DFT results

[r2SCAN] KTlHfF6 (P312): mean atomic volume = 19.9 Å^3/atom
[PBEsol] Al5As2Sb3 (Imm2): mean atomic volume = 26.5 Å^3/atom
[optB88-vdW] monoclinic Pb5 Sr1 Te6 (C2/m): mean atomic volume = 36.8 Å^3/atom
[GAM] tetragonal Pt1 Rh1 V2 (P4/mmm): mean atomic volume = 14.0 Å^3/atom
[HSE06] orthorhombic aluminium antimonate (Cmcm): mean atomic volume = 11.6 Å^3/atom
[MS-PBEl] trigonal Li2 Nb2 O1 Se3 (P3m1): mean atomic volume = 16.0 Å^3/atom
[MS1] hexagonal Se2 Sr1 Zr1 (P6_3/mmc): mean atomic volume = 24.8 Å^3/atom
[PBEsol] tetragonal K1 Mg2 Rb1 Sb2 (P4mm): mean atomic volume = 32.3 Å^3/atom
[r2SCAN] monoclinic Ge2 Li4 N6 Sr3 (C2/m): mean atomic volume = 12.9 Å^3/atom; vs lab value: volume = 12.94 Å³/atom (diffraction)
[HSE06] double perovskite Cs2NaScBr6: mean atomic volume = 35.0 Å^3/atom
[LDA] AgAuO2 (Pmmm): mean atomic volume = 14.2 Å^3/atom
[r²SCAN+rVV10] MoSi2 (Cmcm): mean atomic volume = 13.5 Å^3/atom; vs lab value: MoSi2 (I4/mmm): volume = 13.42 Å³/atom (diffraction)